Simulation summary

* BaSrTi₂O₆ (P4/mmm, tetragonal): PET-OMAD-S (machine-learned potential) (remark: without LO-TO splitting) top zone-centre optical mode 740 1/cm
* galena (PbS) (Fm-3m), +0.75% uniaxial strain along [001]: PBEsol (remark: without LO-TO splitting) top zone-centre optical mode 76 1/cm [experiment: unstrained PbS (Fm-3m): highest zone-centre phonon 65 cm⁻¹ (at 300 K)]
* Ga5InAs6 (P3m1): PBEsol (remark: without LO-TO splitting) top zone-centre optical mode 276 1/cm
* Li₂ZrMoO₆ (R3, rhombohedral): PET-OMAD-S (machine-learned potential) (remark: without LO-TO splitting) top zone-centre optical mode 850 1/cm
* B2 NiAl (Pm-3m): LDA (remark: without LO-TO splitting) top zone-centre optical mode 309 1/cm
* CoNi2Cu (P3m1): MACE-MPA-0 (machine-learned potential) (remark: without LO-TO splitting) top zone-centre optical mode 273 1/cm
* Ca₆BiSiN₂ (Fm-3m, cubic): PBEsol (remark: without LO-TO splitting) top zone-centre optical mode 413 1/cm
* Al₂PSb (R3m, rhombohedral), +3.6% [1-100]/[11-20] shear strain: PBEsol (remark: without LO-TO splitting) top zone-centre optical mode 418 1/cm